Simulation summary

When GaWO4F in P4/nmm, tetragonal is calculated with HSE06, the Γ-point frequency of the computational cell's topmost phonon branch is 1059 1/cm.

When PdSeO<sub>3</sub> in P2<sub>1</sub>/m ((001) plane strained biaxially by -2.4%) is calculated with PBEsol+DMFT, the maximum long-time d-shell magnetic moment in the paramagnetic phase is 0.024 μ_B and the largest instantaneous d-electron local moment is 0.789 μ_B.

When wurtzstannite Cu<sub>2</sub>ZnSnS<sub>4</sub> is calculated with r²SCAN0, the mean atomic volume is 19.9 A^3/atom. Experiment gives Cu2ZnSnS4 (I-4) a volume of 20.02 Å³/atom (293 K, diffraction).

We ran r²SCAN+D3(BJ) on TiS<sub>3</sub> in P2<sub>1</sub>/m and found that its nearest-neighbor distance averaged over S atoms is 2.172 Å.

When Rb<sub>2</sub>AuCl in Cmcm (uniaxially strained by -2.4% along [010]) is calculated with PBEsol (remark: without LO-TO splitting), the ω<sub>max</sub>(Γ) is 162 1/cm.

When Cd<sub>2</sub>BeZnS<sub>3</sub>Se in Pm is calculated with mBJ, the hole effective mass m<sub>h</sub>* harmonically averaged over directions is 0.576 m_0.

We ran LDA on MoNiRu in P-6m2 and found that its mean atomic volume is 13.0 A^3/atom.

We ran r²SCAN+D3(BJ) on PtPdSe4 in C2/m (+1.5% biaxial strain in the (100) plane) and found that its density of states N(E) averaged over approximately E<sub>F</sub> ± 0.2 eV is 0.312 states/eV per atom, its strain energy per atom is 4.744 meV/atom and its average in-plane normal stress (+ tensile, − compressive) is 2.501 GPa.

When ZrTiGe in I4/mmm is calculated with PBEsol, the lowest optical phonon frequency at Γ (imaginary shown as negative) is 115.6 1/cm.

When ordered PdIn<sub>0.75</sub>Ga<sub>0.25</sub>Sn in P-43m is calculated with r2SCAN, the formation energy is -0.42 eV/atom.

We ran PBEsol on Ga3AlPAs3 in Pmm2 and found that its lowest optical phonon frequency at Γ (imaginary shown as negative) is 70.80 1/cm.

When BaLaCoO4 in I4mm is calculated with AM05, the density of states N(E) averaged over approximately E<sub>F</sub> ± 0.2 eV is 0.391 states/eV per atom, the near-E<sub>F</sub> spin polarization is -67.49 % and the largest on-site spin moment is 1.905 μ_B.

We ran PBEsol on SnO<sub>2</sub> in C2/m and found that its mean atomic volume is 14.1 A^3/atom. In experiments on SnO2 (P42/mnm), the volume is 11.92 Å³/atom (diffraction).

When K<sub>2</sub>NbAsO<sub>6</sub> in Fm-3m is calculated with r2SCAN (remark: doubtful), the hole effective mass m<sub>h</sub>* harmonically averaged over directions is 1.365 m_0.

When MgCd<sub>2</sub>SeTe<sub>2</sub> in Cm is calculated with PBEsol, the formation energy is -0.60 eV/atom.

When SrSnO<sub>3</sub> in R-3 is calculated with r²SCAN+D3(BJ)-ATM, the static relative permittivity is 10.2. In experiments on SrSnO3 (perovskite, Pnma), the static permittivity is 18 (ceramic, 293 K, at 1 MHz).

When Mn<sub>5</sub>Si in Cmmm is calculated with PBEsol, the net spin moment is 0.51 Bohr magnetons per atom.

When V<sub>3</sub>Ag<sub>4</sub> in P6/mmm is calculated with HISS, the calculated band-gap energy is 0.00 eV.

When ordered Ga<sub>0.125</sub>Al<sub>0.875</sub>N in Cmmm ((001) plane strained biaxially by -1%) is calculated with r2SCAN, the mean atomic volume is 8.2 A^3/atom.

We ran LDA on Ti<sub>2</sub>Pt<sub>2</sub>InSb in I-42d (remark: doubtful) and found that its conduction-band effective mass is 0.65 m_0.

When Mn<sub>3</sub>PtP in P-4m2 is calculated with PBEsol+SOC, the calculated band-gap energy is 0.00 eV.

We ran mTASK on Sr<sub>3</sub>Al<sub>2</sub>O<sub>6</sub> in I4/mmm ((001) in-plane biaxial strain of +1.6%, no out-of-plane cell relaxation) and found that its calculated band-gap energy is 4.31 eV. When unstrained Sr3Al2O6 (Pa-3) is measured, the band gap is 6.3 eV.

We ran r2SCAN on Rh3NiGa2 in Cmmm and found that its lowest optical phonon frequency at Γ (imaginary shown as negative) is 86.59 1/cm.

When Li<sub>2</sub>SrBr<sub>4</sub> in C2/m is calculated with PBEsol, the elastic-constant Debye temperature T<sub>D</sub> is 130.8 K.

When Y<sub>2</sub>ZrNiCu<sub>2</sub>Al<sub>3</sub> in Amm2 is calculated with r2SCAN, the volumetric mass density is 5.520 g/cm3, the mean NN distance is 2.643 Å, the length of lattice vector a is 3.959 Å, the b is 11.96 Å, the cell parameter along the c axis is 6.810 Å and the average of the 11 shortest interatomic distances from the Zr site is 2.956 Å.

When HgBe<sub>4</sub>S<sub>2</sub>Te<sub>3</sub> in R3m is calculated with HSE06, the calculated minimum direct energy gap is 0.545 eV.

When Cs<sub>2</sub>TaOBr<sub>5</sub> in I4mm is calculated with PBEsol, the hole effective mass m<sub>h</sub>* harmonically averaged over directions is 1.120 m_0 and the Γ-point frequency of the computational cell's topmost phonon branch is 913.7 1/cm.

We ran PET-OMat-S (machine-learned potential) on ZnSe and found that its mean atomic volume is 23.6 A^3/atom. In the lab, it shows a volume of 22.76 Å³/atom (diffraction).

We ran r²SCAN+rVV10 on Hf2CrN3 in Immm and found that its net spin moment is 0.43 Bohr magnetons per atom.

We ran WC on MgHfO<sub>3</sub> in R-3 and found that its mean atomic volume is 11.5 A^3/atom.

We ran PBEsol on ordered Ba<sub>0.5</sub>Sr<sub>0.5</sub>CuCrAs<sub>2</sub> in C222 and found that its mean atomic volume is 20.2 A^3/atom.

We ran B1WC on InAl4P3As2 in I-4m2 and found that its calculated minimum direct energy gap is 2.024 eV.